Computed values

| formula | space group | system | method | remark | volume [Å³/atom] | measured |
|---|---|---|---|---|---|---|
| Ge5S2Te3 | Cm | - | HSE06 | - | 25.1 | - |
| LiHTe | Ama2 | - | PBE0 | - | 23.4 | - |
| ordered K₂S₀.₅Se₀.₅ | R-3m | - | PBEsol | - | 34.8 | - |
| BiMg₂Na₃O₆ | C2/m | - | r2SCAN | - | 11.5 | - |
| ordered Mg₀.₄Zn₀.₆Se | I4/mmm | - | r2SCAN+D3(BJ)-ATM | - | 19.2 | - |
| LiAu₃Y₄ | P4/mmm | - | PBEsol | - | 22.9 | - |
| CdI2-type silicon(IV) sulfide | - | - | rev-vdW-DF2 | - | 18.2 | SiS2 (I-42d): volume 21.34 Å³/atom (diffraction) |
| Na₃KCs₂H₄F₂ | C2 | - | r2SCAN | - | 20.2 | - |
| LaAgSb2 | P4/nmm | - | PBEsol | - | 25.5 | - |
| ZnPd₃ | I4/mmm | - | PET-OMAD-S (machine-learned potential) | - | 14.2 | - |
| hexagonal FeGe | P6/mmm | -3.6% uniaxial strain along [1-100] | r2SCAN | - | 14.5 | unstrained FeGe (P213): volume 12.89 Å³/atom (diffraction) |
| TiNb2CN2 | P3m1 | - | BEEF-vdW | - | 10.9 | - |
| Cd₄SSe₂Te | R3m | - | Stillinger-Weber (force field) | - | 28.4 | - |
| cadmium monosulfide (CdS) | P3₂21 | - | optB86b-vdW | doubtful | 20.3 | CdS (F-43m): volume 24.81 Å³/atom (diffraction) |
| Ta3TiV2C6 | P3m1 | - | r2SCAN+SOC | - | 10.2 | - |
| Zn₃CdSe₃Te | P3m1 | -0.75% [11-20] uniaxial strain | HSE06 | - | 25.9 | - |
| MnCd₂O₃ | P6₃mc | - | SOGGA | not the ground state | 14.9 | - |
| BeCu2SnTe4 | I-4 | -2.4% uniaxial strain along [100] | PBEsol+D3(BJ) | - | 25.2 | - |
| Ag₂BeI₃Br | Cm | - | PBEsol | - | 32.2 | - |
| AlCuTa₂ | I4/mmm | - | BLYP | - | 16.5 | - |
| YO₂ | C2/m | - | r2SCAN | - | 12.9 | YO2 (P21/c): volume 17.16 Å³/atom (diffraction) |
| HfAuGa | F-43m | - | MS2 | - | 19.8 | - |
| PtPd₂Cs₂Se₄ | Fmmm | +0.75% (010) biaxial strain | PBEsol | - | 28.7 | - |
| Zn₂Ba₂AsSbF₂ | P4mm | -1% [100] uniaxial strain | PBEsol | - | 21.9 | - |
| In3Ga3PAs5 | Pmm2 | - | PBEsol | - | 24.9 | - |
| FeTiO₃ | R3c | - | SevenNet-0 (machine-learned potential) | - | 10.9 | FeTiO3 (R-3): volume 10.53 Å³/atom (diffraction) |
| A15 SnV₃ | - | - | r2SCAN+D3(BJ) | - | 14.7 | volume 15.39 Å³/atom (diffraction) |
| carborundum (SiC) | I2₁2₁2₁ | at 10 GPa | r2SCAN | - | 10.5 | SiC (R3m) at ambient pressure: volume 10.33 Å³/atom (diffraction) |
| Cu₂VNb₂ | Fmmm | - | HSE06 | - | 14.6 | - |
| AcSBr | P4/nmm | +2.4% [001] uniaxial strain | r2SCAN+SOC | - | 32.6 | - |
| NbPtAl2 | P4/mmm | +1.5% uniaxial strain along [001] | HISS | - | 15.4 | - |
| gahnite (zinc aluminate) | - | - | MACE-MPA-0 (machine-learned potential) | - | 9.8 | volume 9.44 Å³/atom (diffraction) |